AsLa in F-43m / MACE-MPA-0 (machine-learned potential) / bulk modulus 44 GPa [observed: AsLa (Fm-3m): bulk modulus 92 GPa]
ordered Hf0.5Zr0.25Ti0.25O2 in R3m, at 4 gigapascals / DFT-r2SCAN / calculated band gap 2.4 eV
α-MoSi2 in I4/mmm / DFT-PBEsol / volume 13 Å³ per atom [observed: volume 13.42 Å³/atom (diffraction)]
ordered NbW0.5Mo1.5 in Cmm2, -3% (001) biaxial strain / DFT (LDA) / density of states within about 0.2 eV of the Fermi level 0.535 states/eV per atom
CaMnSSe in Cm, -1.6% uniaxial strain along [100] / DFT-PBEsol / longest distance from Se to its first shell of neighbours 2.891 Å / mean transverse strain 0.499 %
SnGeSi2O8 in P2/m, +1.2% biaxial strain in the (001) plane / DFT-PBE / calculated band gap 2.0 eV
Se2Ta, 2D form, at the lattice parameters of TaS2 / DFT (LDA) / density of states within about 0.2 eV of the Fermi level 0.933 states/eV per atom
ordered Ge0.2Si0.8C in Imm2 / PET-MAD-S 1.6 (machine-learned potential) / volume 11 Å³ per atom
Co3Ni2Ru5 in Cmmm / MACE-MPA-0 (machine-learned potential) / bulk modulus 261 GPa
AlAs4Ga4N in R3m / DFT-PBEsol / formation energy -0.2 eV per atom
ordered W0.5Mo0.5S1.5Se0.5, 2D form, in-plane uniaxial ε = +0.8%, ⊥ shortest lattice translation / PBE0@PBE / calculated smallest direct gap 2.823 eV
LuScSi2O7 in C2, -0.8% biaxial strain in the (010) plane / DFT-PBEsol (remark: doubtful: the differences between the cells may be largely numerical noise or rounding) / mean electron effective mass 2.10 electron masses
BaSr2O3 in P-3m1, P-3m1 order with 17% unlike pairs / DFT (LDA) (remark: doubtful: it includes the strain energy of another functional's geometry) / energy relative to the P-3m1 order with 33% unlike pairs 0.233 meV/atom
CN3Nb4 in Pmm2, shear strain of +1.12% between the [100] and [001] directions / DFT-PBE / density of states within about 0.4 eV of the Fermi level 0.322 states/eV per atom / energy relative to the unstrained cell 0.886 meV/atom / shear stress 2.242 GPa
ordered In0.5Ga0.5S in P-6m2 / DFT-r2SCAN / calculated band gap 1.4 eV
FLi, uniaxially strained by -0.5% along [001] / DFT-PBE / energy relative to the unstrained cell 0.113 meV/atom / uniaxial stress, positive in tension -0.451 GPa